DFT results

scandium monosulfide (ScS) (space group P6_3/mmc, hexagonal) by LDA => volume per atom 17 Å^3/atom; vs expt.: ScS (Fm-3m): volume = 17.23 Å³/atom (diffraction)
V2MoO8 (space group Cmm2), -2% biaxial strain in the (001) plane by r2SCAN (remark: doubtful: two programs disagree under PBEsol) => volume per atom 13 Å^3/atom; vs expt.: unstrained V2MoO8 (Cmm2): volume = 13.18 Å³/atom (diffraction)